Calculated properties

formula  symmetry  case  theory  E_f [eV atom⁻¹]  expt.
red lead (Pb3O4)  -  -  BEEF-vdW  -1.05  formation enthalpy = -734.7 kJ/mol (tetragonal, 298 K)
xenotime ytterbium orthophosphate  -  -  revPBE+D3  -2.69  formation enthalpy = -1937 kJ/mol, or -3.346 eV/atom (powder, 298 K, oxide-melt drop solution calorimetry)
Li2In2SiSe6  Cc  -  PBEsol  -0.73  -
TbFeO3  Pnma  -  r²SCANh  -2.91  formation enthalpy = -1384 kJ/mol (compiled experimental thermochemistry)
orthorhombic palladium diselenide  -  -  revPBE+D3  -0.28  -
B19 TiPt  -  -  RPBE  -0.91  -
EuZn2P2  P-3m1  -  r²SCAN+rVV10  -0.87  -
orthorhombic calcium metatantalate  -  -  PBEsol  -3.08  -
Ni3B (trinickel boride)  Pnma, #62  -  PET-OMat (a learned potential that was trained on PBE), at its own relaxed structure and not DFT's  -0.25  formation enthalpy = -88.9 kJ/mol (orthorhombic, 298 K)
AuCl3  P21/c  on the r2SCAN+rVV10 structure  RPA  -0.28  formation enthalpy = -28.3 kcal/mol (298 K)
kesterite copper zinc tin sulfide  -  -  r²SCAN+rVV10, corrected for spin-orbit coupling  -0.57  formation enthalpy = -467.6 kJ/mol
Heusler Fe2VSn  -  -  r²SCAN+D3  0.01  -
rock-salt sodium bromide  -  -  BLYP  -1.68  formation enthalpy = -359.8 kJ/mol (B1, 298 K)
Heusler Fe2MnSi  -  -  B3LYP  0.07  -
B2 YAu  Pm-3m  -  PET-MAD (a learned potential that was trained on r²SCAN), at its own relaxed structure and not DFT's  -0.92  -
BIBO (BiBO)  -  -  HSE06+D3  -2.23  -